We ran HSE06 on iron arsenic sulfide (space group P2$_{1}$/c) (under biaxial strain of +2% in the (100) plane) and found that its calculated minimum direct band gap is 1.636 eV. Experiment gives unstrained FeAsS (P21/c) a band gap of 0.78 eV.

When Sc3TiN4 (space group Pm-3m) is calculated with WC (remark: doubtful), the N(E) within ~0.2 eV of E$_{F}$ is 0.160 states/eV per atom.

We ran EAM (force field) on tetrataenite (FeNi) (under biaxial strain of -2% in the (001) plane) and found that its lowest ω$_{opt}$(Γ) (< 0 if imaginary) is 356.2 cm^-1.

When Mg$_{2}$O$_{3}$Zn (space group Immm) (under biaxial strain of -1.6% in the (010) plane) is calculated with PBEsol, the average volume per atom is 9.3 Å³/atom.

We ran PBEsol+D3 on O$_{2}$SnZn (space group P4mm) and found that its lowest ω$_{opt}$(Γ) (< 0 if imaginary) is 147.2 cm^-1.

When Co$_{2}$In$_{4}$Nd$_{2}$Tm$_{3}$ (space group Pbam) is calculated with PBE, the lattice constant a is 7.994 angstrom, the b-axis lattice constant is 17.93 angstrom and the unit-cell parameter c is 3.640 angstrom.

We ran PBEsol on an ultrathin sheet of titanium diselenide and found that its electron work function is 5.34 eV.

When HfO$_{6}$Sn$_{2}$Zr (space group P4/mmm) is calculated with PBE, the mass density is 6.977 g cm⁻³, the mean nearest-neighbour (NN) spacing is 2.244 angstrom, the lattice constant a is 4.155 angstrom, the unit-cell parameter c is 8.314 angstrom and the ⟨d$_{NN}$⟩ (Sn site, 12-fold coordination) is 2.939 angstrom.

When In2GaAlO6 (space group P-6m2) (ε_biax = -3% in the (0001) plane) is calculated with GW (G₀W₀@PBE), the calculated minimum direct band gap is 3.731 eV.

We ran PBE0@PBE on tetragonal hafnia (+3% equibiaxial strain in (001), other strain components zero) and found that its calculated minimum direct band gap is 6.890 eV. When unstrained HfO2 (monoclinic, P21/c) is measured, the smallest direct gap is 5.61 eV (powder, 300 K, diffuse reflectance).

We ran PET-OMAD-S (machine-learned potential) on matlockite (PbFCl) (space group P4/nmm) (-3% biaxial strain in the (100) plane) and found that its strain energy per atom is 8.533 meV atom⁻¹ and its ⟨σ$_{∥}$⟩ (tension positive) is -2.360 GPa.

When BiClGaIn (space group P3m1) (cell parameters taken from InGaSbCl) is calculated with rev-vdW-DF2, the N(E) within ~0.2 eV of E$_{F}$ is 0.337 states/eV per atom.

We ran PET-OMat-S (machine-learned potential) on Ge$_{3}$N$_{8}$Sn$_{3}$ (space group Pm) (-1% uniaxial deformation along [001]) and found that its average volume per atom is 14.8 Å³/atom.

When InN$_{5}$Sc$_{2}$Y$_{2}$ (space group P1) (P1-ordered, unlike-pair fraction 63%) is calculated with MACE-MPA-0 (machine-learned potential), the G$_{Hill}$ is 117.9 GPa, the E$_{VRH}$ is 288.2 GPa, the highest Γ-point phonon frequency of the simulation cell is 597.3 cm^-1, the energy per atom referenced to the C2/m atomic arrangement is -0.157 meV atom⁻¹, the Poisson's ratio (Hill) is 0.222 and the aggregate compressional wave velocity V$_{P}$ is 7.594 km/s.

When Co$_{4}$Pd (space group Cmcm) is calculated with MEAM (force field), the G$_{Hill}$ is 100.7 GPa and the E$_{VRH}$ is 264.0 GPa.

When HfTi3Si4 (space group Pm) (-4.5% uniaxial strain along [100]) is calculated with PBEsol, the lattice constant a is 4.808 angstrom, the b-axis lattice constant is 3.680 angstrom, the unit-cell parameter c is 6.675 angstrom, the mass density is 6.107 g cm⁻³, the mean nearest-neighbour (NN) spacing is 2.457 angstrom and the minimum first-shell coordination distance d$_{min}$ of Hf is 2.543 angstrom.

We ran PBE+D3 on B$_{6}$InSb$_{7}$ (space group Fmm2) and found that its ΔH$_{f}$ is 0.89 eV per atom.

We ran PBEsol on Hf$_{2}$O$_{7}$Sb$_{2}$ (space group Fd-3m) and found that its average electron effective mass is 0.47 m₀.

When KO$_{3}$Ti (space group P4mm) is calculated with r2SCAN+rVV10, the ΔH$_{f}$ is -2.49 eV per atom.

When CaF2 (space group Fm-3m) (+2% biaxial strain in the (001) plane, other dimensions held) is calculated with PBE (remark: doubtful), the strain energy per atom is 5.326 meV atom⁻¹.

We ran PBEsol on GaIn$_{3}$Se$_{4}$ (space group I-42m) and found that its average volume per atom is 26.0 Å³/atom.

When CsCu3S2 (space group P-3m1) is calculated with WC, the direction-averaged hole mass m$_{h}$ (harmonic mean) is 0.731 m₀.

We ran rVV10 on Mn$_{2}$PSbSe$_{6}$ (space group R3) (under biaxial strain of -2.4% in the (0001) plane) and found that its average volume per atom is 24.0 Å³/atom.

We ran PBE on 4H-barium ruthenate (under biaxial strain of +3% in the (0001) plane) (remark: doubtful) and found that its N(E) within ~0.4 eV of E$_{F}$ is 0.669 states/eV per atom.